crystal, symmetry, case, functional, remark, result, experimental value
MgZnO2, R-3m, -2% uniaxial strain along [0001], CHGNet 0.3.0 (machine-learned potential), -, strain energy E_s 2.554 meV per atom; uniaxial stress (tension positive) -4.028 GPa, -
tetragonal GaAs, #107, at 1.5 GPa, GFN1-xTB (tight binding), without LO-TO splitting, highest optical phonon frequency at Γ 168 1/cm, GaAs (F-43m) at ambient pressure: highest zone-centre phonon 268.2 cm⁻¹ (far-infrared ellipsometry)
rhombohedral Mg2ScAl3O8, #166, -, MACE-MPA-0 (machine-learned potential), -, volume per atom 10.3 Å³/atom, -
ReWTe3S, -, isolated sheet, r2SCAN, -, N(E) within ~0.2 eV of E_F 0.325 states/eV per atom, -
NbN, I41md, -, PET-OMAD-S (machine-learned potential), -, C44 167.9 GPa; Poisson's ratio ν_H in the Hill approximation 0.241; longitudinal sound speed in the polycrystalline material 8.057 km s⁻¹; S-wave velocity of the polycrystalline material 4.706 km s⁻¹; θ_D from elastic constants 705.7 K, "NbN (hexagonal epsilon-NbN, P63/mmc): Poisson's ratio 0.272 (ceramic, 300 K, ultrasonic interferometry), longitudinal speed of sound 8.77 km/s (ceramic, 300 K, ultrasonic interferometry), transverse speed of sound 4.91 km/s (ceramic, 300 K, ultrasonic interferometry), Debye temperature 738 K (ceramic, 300 K, from elastic constants, ultrasonic interferometry)"
anti-CdCl2-type Cs2O, -, -0.75% biaxial strain in the (0001) plane, HSE06@PBE, -, calculated electronic band gap 2.33 eV, unstrained Cs2O (R-3m): band gap 2.0 eV (approximate)
tetragonal CdZnHg2Te4, #111, -, CHGNet 0.3.0 (machine-learned potential), -, volume per atom 34.9 Å³/atom, -
TaS2, -, "sheet, +4% biaxial strain in its plane", PBE, -, mean nearest-neighbor separation 2.519 angstrom; vertical distance between the top and bottom atoms 3.048 angstrom; minimum distance from Ta to its nearest neighbors 2.519 angstrom; longest Ta–neighbour distance in the first coordination sphere 2.519 angstrom, -
monoclinic ordered Sn0.75Ge0.25S2, #10, on the lattice of Sn3GeSe8, PBE+D3(BJ), -, electron effective mass 0.26 mₑ, -
orthorhombic CoTiVO4, #74, -, PBE+U, -, unit-cell parameter a 6.011 angstrom; cell length b 6.024 angstrom; c-axis lattice parameter 8.629 angstrom, -
trigonal ordered W0.5Mo0.5N, #164, "+3% biaxial strain in the (11-20) plane, other dimensions held", PBE, -, N(E) within ~0.4 eV of E_F 0.523 states/eV per atom; strain energy E_s 46.72 meV per atom; mean in-plane stress σ_∥ (positive = tensile) 23.08 GPa, -
cubic Cs3ScBr6, #225, -, MS2, doubtful, electron effective mass 2.11 mₑ, -
MnS, I-4m2, -, r2SCAN, -, volume per atom 21.3 Å³/atom, MnS (F-43m): volume 21.95 Å³/atom (diffraction)
orthorhombic AlB3N4, #38, at 2 GPa, rVV10, -, volume per atom 9.8 Å³/atom, -
PbSe, -, isolated sheet, PW91, -, minimum optical phonon frequency ω_min at the Γ point (imaginary modes negative) 36.38 1/cm, -
tetragonal Li6O2ClBr, #123, +2% biaxial strain in the (001) plane, HSE06@PBE, -, calculated direct band gap 6.120 eV, -
BiInSe2Te, R3m, -, r2SCAN+D3(BJ), doubtful: it includes the strain energy of another functional's geometry, heat of formation -0.43 eV atom⁻¹, -
rhombohedral LuLaPCl, #160, -, PBEsol, -, volume per atom 22.9 Å³/atom, -
orthorhombic AlB5P6, #38, at 6 GPa, PBE+D3(BJ), -, volume per atom 14.2 Å³/atom, -
tetragonal MgPd6Au, #123, +3% biaxial strain in the (110) plane, PBEsol, -, perpendicular strain ε_⊥ along the (110) normal -2.377 %, -
rock-salt MgS, #225, -, PBE, -, Poisson's ratio ν_H in the Hill approximation 0.217; longitudinal sound speed in the polycrystalline material 7.414 km s⁻¹; S-wave velocity of the polycrystalline material 4.459 km s⁻¹; θ_D from elastic constants 562.0 K, -
monoclinic BiMn2VO7, #8, +1% biaxial strain in the (001) plane, PBE, -, maximum atom-resolved spin moment 3.608 μ_B; strain energy E_s 1.610 meV per atom; mean in-plane stress σ_∥ (positive = tensile) 2.292 GPa, -
monoclinic LiGaS2, #4, +2.4% uniaxial strain along [100], PBEsol, -, volume per atom 20.5 Å³/atom, unstrained LiGaS2 (Pna21): volume 19.90 Å³/atom (diffraction)
orthorhombic TlAlPAs, #25, -, PET-OMat-S (machine-learned potential), -, minimum optical phonon frequency ω_min at the Γ point (imaginary modes negative) 58.76 1/cm, -
trigonal ZrTaSe4, #164, -, vdW-DF-cx, -, N(E) within ~0.2 eV of E_F 0.434 states/eV per atom, -
trigonal CdZn5S6, #156, -, PBE0@PBE, -, calculated direct band gap 3.488 eV, -
PbZnNCl, P3m1, -, PET-OMat-S+D3(BJ) (machine-learned potential), -, heat of formation -0.29 eV atom⁻¹, -
monoclinic Mg3Ni3VO8, #12, -, PBE+U, -, total magnetic moment per atom 0.47 Bohr magnetons per atom, -
trigonal La3Mn4Si6, #164, -, PBE, -, heat of formation -0.32 eV atom⁻¹, -
monoclinic PtCoGeSi, #11, -, MACE-MPA-0 (machine-learned potential), -, K_0 170 GPa, -
cubic perovskite PbSnO3, -, -, PBE, -, calculated electronic band gap 0.58 eV, "PbSnO3 (Fd-3m): band gap 2.8 eV (powder, UV-vis diffuse reflectance)"
rhombohedral Ag4PbP10, #160, -, HSEsol, "doubtful: the step to a band edge, which was taken from another method's bands, may not hold here", calculated direct band gap 1.082 eV, -